| Compound | Symmetry | Case | Theory | Remark | Result | experiment |
|---|---|---|---|---|---|---|
| silicon-II | - | - | DFT (LDA) | doubtful: the k-mesh, or the interpolation on it, may be too coarse | density of states within about 0.4 eV of the Fermi level 0.392 states/eV per atom | - |
| PbSnSe2 | No. 166 | - | PET-OMAD-S (machine-learned potential) | - | energy of formation -0.5 eV/atom | - |
| B4N2AsP | P1 | C substituting for N (site 1 of 2), 25% C | DFT-PBEsol | - | density of states within about 0.4 eV of the Fermi level 0.077 states/eV per atom | - |
| TaTi7Si8 | No. 47 | Nb on the Ti site (site 5 of 5), 1 in 14 | DFT-PBE | doubtful: it includes the strain energy of another functional's geometry | substitution energy 0.3 eV | - |
| Zn2SO | P4/mmm | (110) surface, 7.1 Å film | DFT-PBEsol | - | mean distance to the nearest neighbour 2.180 Å; distance between the film's outermost nuclei 5.457 Å; shortest distance between two atoms 2.000 Å | - |
| Ta2CoNiSi2 | No. 160 | neutral vacancy on the Co sublattice, 24-atom cell | DFT-PBE | - | density of states within about 0.4 eV of the Fermi level 0.292 states/eV per atom | - |
| In2Al3Sb2As3 | No. 8 | Si on the Sb site (next to 1 Al and 3 In), 1 in 6 | SevenNet-0+D3(BJ) (machine-learned potential) | - | substitution energy 0.6 eV | - |
| In3AsSb2 | P3m1 | (11-20) surface, 9.0 Å film | SevenNet-0 (machine-learned potential) | - | surface energy 0.3 J/m2 | - |
| Fe4B3 | No. 15 | - | DFT-PBE | - | volume 9 Å³/atom | - |
| Pb2ZrTiO6 | P4mm | - | SevenNet-l3i5 (machine-learned potential) | - | energy of formation -2.4 eV/atom | - |
| SnPtS4 | No. 10 | sheet, 2 layers | PBE+D3(BJ) | - | cleavage energy 0.4 J/m2 | - |
| Ge2BiSbTe5 | Cm | (010) surface, 9.1 Å film | DFT-PBEsol | - | work function 4.6 eV | - |
| Ga2AlAs3(010) surface | No. 44 | 6.0 Å film | MS2 | - | computed smallest direct gap 0.860 eV | - |
| ordered InTe0.5S0.5 | - | sheet | DFT-PBE | - | mean distance to the nearest neighbour 2.637 Å; height between the outermost atoms 5.816 Å; lattice constant a 7.142 Å; mean distance from Te to its 3 nearest neighbours 2.856 Å; mean distance from S to its 3 nearest neighbours 2.567 Å | - |
| AuSb2 | Pa-3 | Ge substituting for Sb, 1 in 16 | optB88-vdW | doubtful: it includes the strain energy of another functional's geometry | substitution energy 0.2 eV | - |
| karrooite (MgTi2O5) | Cmcm | (001) surface, 5.1 Å film | DFT-PBE | - | electron affinity 3.3 eV | - |
| VNbSe4 | P-6m2 | Ge substituting for Nb, 1 in 4 | DFT-PBE | doubtful: it includes the strain energy of another functional's geometry | substitution energy 3.7 eV | - |
| InAlB2P4 | No. 160 | - | DFT-PBE | doubtful: the average over energy may be far from the value at the Fermi level itself, and can even change the other way | density of states within about 0.4 eV of the Fermi level 0.086 states/eV per atom | - |
| Ta2NbWC4 | No. 156 | Zr on the Ta site (site 2 of 2), 1 in 8 | SevenNet-l3i5 (machine-learned potential) | - | substitution energy -0.5 eV | - |
| AgGaSeTe(010) surface | No. 9 | 8.6 Å film | DFT-PBEsol | - | ionization energy 5.4 eV | - |
| Rh3Pb2Se2 | No. 166 | Mn on the Pb site (6-fold site), 1 in 8 | DFT (r2SCAN) | - | substitution energy 0.0 eV | - |
| GaAlO3 | No. 148 | - | DFT (r2SCAN) | - | computed band gap 4.9 eV | GaAlO3 (alloy, R-3c): band gap 6.45 eV (film, XPS energy-loss onset) |
| ScAlCO | No. 166 | P on the C site, 1 in 8 | DFT (r2SCAN) | doubtful | substitution energy 0.4 eV | - |
| ordered Hf0.5Zr0.5O2(010) surface | No. 59 | 7.2 Å film | HSE06@PBE | - | computed smallest direct gap 5.524 eV | - |
| β-mercury sulfide | - | - | DFT (LDA) | - | longitudinal speed of sound in a polycrystal 3.323 km/s; transverse speed of sound in a polycrystal 1.423 km/s; elastic Debye temperature 164.2 K | HgS (cinnabar, P3121): longitudinal speed of sound 2.4 km/s, transverse speed of sound 1.27 km/s; HgS (phase not stated): Debye temperature 152 K (calorimetric, extrapolated to 0 K) |
| ordered Sr0.25Ca0.75O | No. 166 | - | DFT-PBE | - | mean electron mass 0.54 m_e | - |
| ordered PtGe0.5Si0.5 | No. 51 | - | DFT-PBEsol | - | density of states within about 0.2 eV of the Fermi level 0.166 states/eV per atom | - |
| Al2NP(11-20) surface | No. 156 | 5.2 Å film | DFT (r2SCAN) | - | mean distance to the nearest neighbour 1.958 Å; distance between the film's outermost nuclei 4.299 Å; shortest distance between two atoms 1.798 Å | - |
| HPbOBr(100) surface | No. 62 | 3.6 Å film | hybrid DFT (HSE06) | - | computed band gap 3.6 eV | - |
| hexagonal-diamond germanium(11-20) surface | - | 4.0 Å film, hydrogen-capped | DFT-PBEsol | - | ionization energy 5.4 eV | - |
| matlockite-type PbFBr(100) surface | - | 4.1 Å film | AM05 | - | ionization energy 6.8 eV | - |
| Janus SnSSe | - | - | PBE+D3(BJ) | - | lattice constant a 3.749 Å; lattice constant c 5.896 Å; density 5.316 g/cm³; mean distance to the nearest neighbour 2.640 Å; mean spacing of the layers 5.896 Å | - |